Calculated properties

r²SCAN gives hexagonal intermetallic Au10In3 (space group #176) a V/N of 18.3 Å³ per atom. When it is measured, the volume is 17.71 Å³/atom (diffraction). r2SCAN+rVV10 predicts that tetragonal ordered Ta1.5Nb0.5Se (space group #99) has a shear modulus of elasticity of 51 GPa and a Young modulus of 128 GPa. r2SCAN+rVV10 gives monoclinic CsSb2O4(PO4) (space group #12) a D_calc of 4.61 g/cm3, a ΔE vs. competing phases of -19 meV/atom and a cohesive energy (E_coh) of 4.70 eV per atom. r2SCAN+U predicts that triclinic Li6Ni9(PO4)8 (space group #2) has a D_calc of 4.01 g/cm3 and a ΔE vs. competing phases of 1 meV/atom.